[optB88-vdW] In2AlAs3 (Cmc21), (110) face, 8.2 Å film: computed minimum direct energy gap = 1.358 eV
[DFT (r2SCAN)] Ag2Cu2TeO6 (C2/m) (remark: not the ground state): largest local spin magnetic moment μ_spin = 0.669 μ_B
[hybrid DFT (HSE06)] Fr2Zn2Te3 (C2/m): average volume per atom = 39.5 Å³/atom
[HSEsol] alpha-cristobalite SiO2 (P41212): computed largest Eg near the Fermi energy = 7.436 eV, computed highest occupied to lowest unoccupied eigenvalue gap = 7.436 eV; vs measured: SiO2 (quartz, P3121): band gap = 9.0 eV (approximate)
[SCAN] AlNbO4 (F-43m), neutral Nb vacancy, 24-atom cell, from the pure elements (remark: doubtful: it includes the strain energy of another functional's geometry): formation enthalpy = 20.35 eV
[DFT (LDA)] UPtIn (P-62m), (10-10) face, 6.3 Å film: magnetic moment = 0.89 Bohr magnetons per atom
[r2SCAN-L] Ti5Ga2Sn (Fmmm), Sb substituting for Sn, 1 in 4 (remark: doubtful: it includes the strain energy of another functional's geometry): ΔE_sub = -0.70 eV
[hybrid DFT (HSE06)] ZrSnO4 (C2/c), (001) face, 7.6 Å film: surface formation energy = 1.14 J m-2
[DFT-PBEsol] InGa7P5As3 (Cm), neutral As vacancy (site 1 of 3), 32-atom cell, from the pure elements: formation enthalpy = 2.99 eV
[r2SCAN+D3(BJ)-ATM+SOC] MgSc4In3 (Pmma), neutral In on the Sc site (site 2 of 2), 32-atom cell: near-Fermi-level density of states (DOS, window half-width ≈ 0.4 eV) = 0.724 states/eV per atom
[HSEsol] SrPd2Ga (P63/mmc): near-Fermi-level density of states (DOS, window half-width ≈ 0.2 eV) = 0.392 states/eV per atom
[HISS+SOC] KZrTe2 (R3m), (11-20) surface, 8.1 Å film (remark: doubtful): computed energy gap = 0.23 eV
[DFT (r2SCAN)] ZrTe2 (C2/m): min. internuclear distance = 2.891 Å
[r2SCAN+D3(BJ)] Mg4CdTe5 (R3m), neutral Te vacancy (site 3 of 5), 30-atom cell, from the pure elements (remark: doubtful: it includes the strain energy of another functional's geometry): formation enthalpy = 4.31 eV
[DFT (r2SCAN)] PdAu6In2 (C2/m), (010) surface, 8.2 Å film: mean nearest-neighbor separation = 2.812 Å, film thickness t from the outermost nuclear positions = 6.498 Å, min. internuclear distance = 2.679 Å
[DFT (r2SCAN)] Cr5MnSi2 (P-4m2), neutral Cr vacancy (site 1 of 2), 32-atom cell, from the pure elements (remark: doubtful): formation enthalpy = 1.17 eV
[PBEsol+DMFT] K3NbSeTe3 (R3m), neutral Te vacancy, 32-atom cell: maximum dynamically screened moment of a d shell in the paramagnetic state = 1.866 μ_B, maximum short-time (τ = 0) d-shell moment = 2.311 μ_B
[DFT (r2SCAN)] TaNbVW (F-43m), (110) face, 11.2 Å film: surface formation energy = 2.67 J m-2
[DFT-PBEsol] Sn3Ge4Si3 (Imm2): near-Fermi-level density of states (DOS, window half-width ≈ 0.4 eV) = 0.061 states/eV per atom
[optB86b-vdW] La2PbI2 (P-3m1), sheet, 1 layer: computed minimum direct energy gap = 0.381 eV
[PET-MAD-S 1.6 (machine-learned potential)] CuZn8 (I4/mmm): minimum optical phonon frequency ω_min at the Γ point (imaginary modes negative) = 91.80 1/cm
[DFT (r2SCAN)] Hf2IrPd, (001) film, about 9 Å thick (on the ordered crystal's own axes), with Rh for the outermost Ir: near-Fermi-level density of states (DOS, window half-width ≈ 0.2 eV) = 0.662 states/eV per atom
[DFT (r2SCAN)] HfZrNb2N4 (P-6m2), neutral Hf on the Zr site, 32-atom cell: average outward displacement of the defect's nearest neighbors = -0.021 Å, largest displacement magnitude among host-lattice atoms = 0.021 Å
[DFT-PBEsol] SrNi2Ge (P63/mmc), Pd substituting for Ni, 1 in 16: ΔE_sub = -0.34 eV
[vdW-DF2] Zr4IrPtNi2Ge8 (Cm) (remark: doubtful: it includes the strain energy of another functional's geometry): heat of formation = -0.17 eV/atom
[DFT-PBEsol] Hf3N2O3 (Cm), P substitutional on N (site 1 of 4), 1 in 8: computed largest Eg near the Fermi energy = 2.329 eV, computed highest occupied to lowest unoccupied eigenvalue gap = 2.329 eV
[PBEsol+DMFT] 6H-Ba3CaRu2O9 (remark: not the ground state; doubtful: the result may owe much to the strain of another method's geometry): maximum dynamically screened moment of a d shell in the paramagnetic state = 1.592 μ_B, maximum short-time (τ = 0) d-shell moment = 2.143 μ_B
[DFT (LDA)] WCr (P4/nmm), (001) face, 6.0 Å film: workfunction = 4.60 eV
[DFT (r2SCAN)] Sc5AgS8 (F-43m): average volume per atom = 22.1 Å³/atom
[DFT (r2SCAN)] TmMnO3 (Pnma): near-Fermi-level density of states (DOS, window half-width ≈ 0.4 eV) = 0.521 states/eV per atom, spin polarization near the Fermi level = -54.95 %, largest local spin magnetic moment μ_spin = 3.554 μ_B; vs measured: ordered moment = 3.75 μB (for Mn, at 2 K, by neutron diffraction, on a powder)
[DFT-PBEsol] SrMnRhGe2 (I-4m2), (100) surface, 8.2 Å film: near-Fermi-level density of states (DOS, window half-width ≈ 0.2 eV) = 0.559 states/eV per atom, spin polarization near the Fermi level = -0.91 %, largest local spin magnetic moment μ_spin = 3.239 μ_B
[PET-OMAD-S (machine-learned potential)] Hf7TiIr4 (Cm), close pair (remark: doubtful: the cells may differ in a second way, such as a distortion that only some of them made, so their differences needn't come from the stated change): energy of the pair relative to the two isolated defects = 0.180 eV